DFT results

AlPSe<sub>2</sub>Te<sub>2</sub>, two-dimensional (2D) nanosheet | PBEsol | density of states within about 0.2 eV of the Fermi energy: 0.396 states/eV per atom
hcp cobalt (P6<sub>3</sub>/mmc, #194) | PBE | density of states within about 0.2 eV of the Fermi energy: 0.844 states/eV per atom | spin polarization around the Fermi energy: -62.44 % | highest spin magnetic moment among all atomic sites: 1.656 μ_B; vs experiment: ordered moment 1.71 μB (powder, for Co)
Ga<sub>3</sub>V (Pm-3n, #223) | PBEsol (remark: not the ground state; doubtful) | density of states within about 0.2 eV of the Fermi energy: 1.039 states/eV per atom | spin polarization around the Fermi energy: 33.39 %
hcp Fe (P63/mmc) | r2SCAN (remark: doubtful) | density of states within about 0.2 eV of the Fermi energy: 1.177 states/eV per atom | average v<sub>F</sub>: 3.800 10⁵ m/s | Voigt–Reuss–Hill shear modulus: 197.4 GPa | Hill Young's modulus E<sub>H</sub>: 491.3 GPa | C<sub>11</sub>: 585.5 GPa | C<sub>12</sub>: 196.2 GPa; vs experiment: Fe (Im-3m): shear modulus 82 GPa (polycrystal, electrolytic), Young's modulus 207 GPa (annealed)
In<sub>3</sub>AsSb<sub>2</sub> (I4/mmm, #139), -4.5% biaxial strain in the (001) plane | r2SCAN+rVV10 (remark: doubtful: the k-mesh, or the interpolation on it, may be too coarse) | density of states within about 0.2 eV of the Fermi energy: 0.507 states/eV per atom
BiInCs<sub>2</sub>Cl<sub>6</sub> (P4/mmm, #123), +1.5% shear strain between [110] and [001] | LDA (remark: doubtful) | density of states within about 0.2 eV of the Fermi energy: 0.164 states/eV per atom
CaIn2Si2 (P4mm), +2% biaxial strain in the (001) plane | r2SCAN | density of states within about 0.2 eV of the Fermi energy: 0.185 states/eV per atom | strain energy: 6.724 meV atom⁻¹ | average in-plane stress (tensile positive): 1.866 GPa
MoTaS<sub>4</sub>, two-dimensional (2D) nanosheet, +1.6% biaxial strain in its plane | PBEsol | density of states within about 0.2 eV of the Fermi energy: 0.418 states/eV per atom | strain energy: 6.931 meV atom⁻¹ | avg. in-plane σ<sub>2D</sub> (tension > 0): 2.419 N/m
fcc gold | LAK | density of states within about 0.2 eV of the Fermi energy: 0.277 states/eV per atom | average v<sub>F</sub>: 14.40 10⁵ m/s | Voigt–Reuss–Hill shear modulus: 11.74 GPa | Hill Young's modulus E<sub>H</sub>: 33.90 GPa | C<sub>11</sub>: 110.0 GPa | C<sub>12</sub>: 95.22 GPa; vs experiment: shear modulus 28 GPa (fcc, 293 K), Young's modulus 74.5 GPa (fcc), C11 192.3 GPa (fcc, 300 K), C12 162.98 GPa (single crystal, 296.5 K)
TiTa6 (R-3), +2.25% biaxial strain in the (0001) plane, other dimensions held | PBEsol | density of states within about 0.2 eV of the Fermi energy: 1.573 states/eV per atom | average in-plane stress (tensile positive): 8.498 GPa
CrTaN<sub>2</sub> (Imm2, #44), on the lattice of TaWN2 | WC | density of states within about 0.2 eV of the Fermi energy: 0.510 states/eV per atom | average v<sub>F</sub>: 1.986 10⁵ m/s | spin polarization around the Fermi energy: 80.79 % | highest spin magnetic moment among all atomic sites: 1.206 μ_B
Co<sub>9</sub>Fe (P-6m2, #187), +3% uniaxial strain along [1-100] | PBE | density of states within about 0.2 eV of the Fermi energy: 0.954 states/eV per atom | spin polarization around the Fermi energy: -64.47 % | highest spin magnetic moment among all atomic sites: 2.428 μ_B | strain energy: 5.753 meV atom⁻¹ | axial stress under uniaxial loading (tensile positive): 5.841 GPa
LiInO (P4/mmm, #123), -0.8% biaxial strain in the (110) plane | PBE+D3(BJ) | density of states within about 0.2 eV of the Fermi energy: 0.137 states/eV per atom
Au<sub>3</sub>Pd (I4/mmm, #139), -1.5% uniaxial strain along [001] | r2SCAN | density of states within about 0.2 eV of the Fermi energy: 0.289 states/eV per atom | average v<sub>F</sub>: 9.961 10⁵ m/s | strain energy: 0.349 meV atom⁻¹ | axial stress under uniaxial loading (tensile positive): -0.518 GPa
NiCoFe (P2/m, #10), -0.8% uniaxial strain along [001] | WC | density of states within about 0.2 eV of the Fermi energy: 0.831 states/eV per atom | spin polarization around the Fermi energy: -59.82 % | highest spin magnetic moment among all atomic sites: 2.640 μ_B
δ′-niobium nitride (P6<sub>3</sub>/mmc, #194), +1% biaxial strain in the (0001) plane | r2SCAN | density of states within about 0.2 eV of the Fermi energy: 0.184 states/eV per atom | average v<sub>F</sub>: 4.650 10⁵ m/s | strain energy: 4.747 meV atom⁻¹ | average in-plane stress (tensile positive): 7.259 GPa
AlNiLi<sub>2</sub>O<sub>4</sub> (C2/m, #12), -1.5% biaxial strain in the (001) plane | PBEsol | density of states within about 0.2 eV of the Fermi energy: 0.295 states/eV per atom | spin polarization around the Fermi energy: 99.85 % | highest spin magnetic moment among all atomic sites: 0.742 μ_B | strain energy: 3.303 meV atom⁻¹ | average in-plane stress (tensile positive): -3.974 GPa
SiSn (I-4m2, #119), at 4 GPa | PBEsol | density of states within about 0.2 eV of the Fermi energy: 0.386 states/eV per atom | average v<sub>F</sub>: 12.70 10⁵ m/s
TiSiCSn (R3m, #160) | rev-vdW-DF2 | density of states within about 0.2 eV of the Fermi energy: 0.703 states/eV per atom | average v<sub>F</sub>: 2.333 10⁵ m/s | spin polarization around the Fermi energy: 7.38 % | highest spin magnetic moment among all atomic sites: 0.069 μ_B
beta-tin-type InSb (I-4m2), +0.8% biaxial strain in the (001) plane | PBEsol | density of states within about 0.2 eV of the Fermi energy: 0.414 states/eV per atom | average v<sub>F</sub>: 11.92 10⁵ m/s | average in-plane stress (tensile positive): 1.107 GPa
SnAgLi (P6<sub>3</sub>/mmc, #194) | LDA (VWN) (remark: doubtful) | density of states within about 0.2 eV of the Fermi energy: 0.260 states/eV per atom
CsGaOSe (Pmm2) | RPBE | density of states within about 0.2 eV of the Fermi energy: 0.177 states/eV per atom | average v<sub>F</sub>: 3.311 10⁵ m/s
Au<sub>7</sub>Pd (Fm-3m, #225) | PBE | density of states within about 0.2 eV of the Fermi energy: 0.299 states/eV per atom
CoFeB (Ima2, #46), +3% biaxial strain in the (001) plane | PBEsol | density of states within about 0.2 eV of the Fermi energy: 0.738 states/eV per atom | spin polarization around the Fermi energy: -27.38 % | highest spin magnetic moment among all atomic sites: 2.017 μ_B | strain energy: 21.23 meV atom⁻¹ | average in-plane stress (tensile positive): 12.93 GPa
TaTi3Si4 (Pmmm), -1% uniaxial strain along [001] | PBE | density of states within about 0.2 eV of the Fermi energy: 0.593 states/eV per atom
H<sub>2</sub>TaNbSe<sub>6</sub> (Fm-3m, #225), at 4 GPa | r2SCAN | density of states within about 0.2 eV of the Fermi energy: 0.892 states/eV per atom
Si<sub>2</sub>GeSn (P3m1, #156), +0.8% biaxial strain in the (11-20) plane | RPBE | density of states within about 0.2 eV of the Fermi energy: 0.194 states/eV per atom
Nb<sub>2</sub>CAs (Pmc2<sub>1</sub>, #26), at 4.5 GPa | optB88-vdW | density of states within about 0.2 eV of the Fermi energy: 0.459 states/eV per atom
Fe2CoNiB4 (Pm) | r2SCAN (remark: doubtful) | density of states within about 0.2 eV of the Fermi energy: 0.434 states/eV per atom | spin polarization around the Fermi energy: -2.05 % | highest spin magnetic moment among all atomic sites: 1.736 μ_B
Zr2TaNbSi4 (P2/m), -2% biaxial strain in the (100) plane | r2SCAN | density of states within about 0.2 eV of the Fermi energy: 0.528 states/eV per atom | strain energy: 6.886 meV atom⁻¹ | average in-plane stress (tensile positive): -3.163 GPa
MgCu4Sn (F-43m), +1% uniaxial strain along [110] | r2SCAN | density of states within about 0.2 eV of the Fermi energy: 0.144 states/eV per atom | strain energy: 0.667 meV atom⁻¹ | axial stress under uniaxial loading (tensile positive): 1.628 GPa
NiAs-type molybdenum mononitride, at 2.5 GPa | optB86b-vdW | density of states within about 0.2 eV of the Fermi energy: 0.475 states/eV per atom | average v<sub>F</sub>: 6.861 10⁵ m/s